DFT results

DFT (PBE) run on Zr2As3P (Pm), Hf substituting for Zr (site 4 of 4), 6.25% Hf finished: mean density of states in a window of roughly ±0.4 eV centred on E_F = 0.192 states/eV per atom
PET-MAD-S 1.6 (machine-learned potential) run on B2 LuAu (Pm-3m), (110) surface, 5.0 Å film finished: surface energy γ = 1.3 J/m2
DFT (LDA) run on Pt2Zr2SiGe3 (Pmm2, no. 25) finished: theoretical bandgap = 0.0 eV
DFT (r2SCAN) run on Pb6SrBa (Fm-3m, no. 225) finished: mean density of states in a window of roughly ±0.4 eV centred on E_F = 0.423 states/eV per atom
DFT (PBEsol) run on Ga2SbBi (I-42d, no. 122), (110) surface, 8.9 Å film (remark: doubtful: it includes the strain energy of another functional's geometry) finished: surface energy γ = 0.5 J/m2
PBEsol+D3 run on Ga3InS4 (P3m1, no. 156), As_{S} (site 1 of 4), 1 in 16 (remark: doubtful) finished: total spin magnetic moment of the cell = 0.465 μ_B, max. atomic spin moment m_s = 0.112 μ_B
DFT (PBE) run on wurtzite gallium(III) antimonide, (10-10) surface, 15.2 Å film finished: theoretical minimum direct energy gap = 0.431 eV; vs measured: GaSb (P63mc): band gap = 0.84 eV (nanostructure, monochromated valence EELS onset)
DFT (r2SCAN) run on NaK2SbS4 (I-42m, no. 121) (remark: doubtful) finished: m_e* = 0.98 mₑ
DFT (LDA) run on ZrGeTe (P4/nmm, no. 129), (100) surface, 7.8 Å film finished: theoretical bandgap = 0.0 eV; vs measured: bulk ZrGeTe (tetragonal ZrSiS-type (PbFCl-type), P4/nmm): band gap = 0 eV (metallic, no gap)
MACE-MPA-0 (machine-learned potential) run on ZrSeTe (P-3m1, no. 164), Cl_{Se}, 1 in 8 (remark: doubtful: it includes the strain energy of another functional's geometry) finished: substitution energy = -0.6 eV
DFT (LDA) run on r-BN (R3m), sheet, 3 layers finished: orientationally averaged effective hole mass (harmonic average) = 1.108 mₑ
DFT (r2SCAN) run on Ti3Nb2CN4 (Cm), Bi substituting for Nb (next to 2 C and 4 N), 1 in 6 finished: mean density of states in a window of roughly ±0.4 eV centred on E_F = 0.371 states/eV per atom
DFT (PBEsol) run on thallium bismuth diselenide (R-3m, no. 166), (11-20) surface, 4.3 Å film (remark: doubtful: it includes the strain energy of another functional's geometry) finished: surface energy γ = 0.3 J/m2
PBE+D3(BJ) run on Sc3BiSeTe5 (Cm, no. 8), 2D sheet, 2 layers finished: cleavage energy E_cl = 0.5 J/m2
r2SCAN+D3(BJ) run on Li4SrCTe (R3m, no. 160), (11-20) surface, 10.6 Å film (remark: doubtful: the cells may differ in a second way, such as a distortion that only some of them made, so their differences needn't come from the stated change) finished: theoretical bandgap = 0.3 eV
PET-OMat-S (machine-learned potential) run on Ta2NbN3 (P3), Bi substituting for Nb (3-fold site), 1 in 6 finished: substitution energy = 5.1 eV